Task: estimate the r²SCAN result for Mo2B3 [P63/mmc].
Answer: net magnetic moment 0.00 μB per atom

Task: estimate the phonons alone in r²SCAN, at 300 K result for Er2NCl2 [P-3m1].
Answer: mean free path of electrons at 300 K in r2SCAN 5.0 nm

Task: estimate the r²SCAN result for MgNb2O6 [Pbcn].
Answer: formation energy -2.99 eV per atom
Measurements on MgNb2O6 (Pbcn) find a formation enthalpy of -2576 kJ/mol (powder, DSC heat of reaction of MgO with Nb2O5).

Q: What does r²SCAN+rVV10 give for tetragonal SnAlLiSe₄ [I4̄, #82]?
A: The bulk modulus is 29 GPa.

Q: What does r²SCAN+rVV10 give for the monoclinic TiKPSe₅ (201) surface [C2/m, #12]?
A: The surface energy is 0.27 J/m².

Task: estimate the G0W0 with spin-orbit coupling result for monoclinic In₂Te₂Se [Cc, #9].
Answer: computed band gap 1.75 eV

Q: What does r²SCAN, harmonic give for hexagonal Sn₃Rb [P6₃/mmc, #194]?
A: The top of the phonon spectrum by r2SCAN is 163 cm⁻¹, the lowest phonon among the waves that double the cell (negative if imaginary) by r2SCAN is 13 cm⁻¹, the ratio of the lowest phonon gap's upper edge to its lower (1 if there is no gap) by r2SCAN is 1.17, the root-mean-square displacement of Sn along one axis at 0 K by r2SCAN is 0.0505 Å, the mean frequency of Sn's vibrations by r2SCAN is 77 cm⁻¹ and the mean force constant of Sn by r2SCAN is 53 N/m.

Task: estimate the r²SCAN result for In4As3S [I-42m].
Answer: London penetration depth without defects in r2SCAN, with any correction for spin-orbit coupling 71 nm, coherence length without defects in r2SCAN, with any correction for spin-orbit coupling 1773 nm, product of λ and the phonons' mean square energy 98.9 meV² and logarithmic mean energy of the phonons that couple in r2SCAN, with any correction for spin-orbit coupling 9.1 meV

Task: estimate the HSE06 result for orthorhombic Y₂Te₅ [Cmcm, #63].
Answer: volume 30.1 Å³ per atom

Q: What does Meep, on r²SCAN give for rhombohedral BiPd₄Mg₃ [R3̄m, #166]?
A: The wire-grid extinction ratio at 193 nm is 12.8 dB and the wire-grid transmittance at 193 nm is 24 %.

Q: What does HSE06 give for AgZn2AlSe4 [I-42m]?
A: The formation energy is -0.81 eV per atom.

Task: estimate the HSE06 result for Cs2Li3GaO4 [Ibam].
Answer: computed band gap 5.50 eV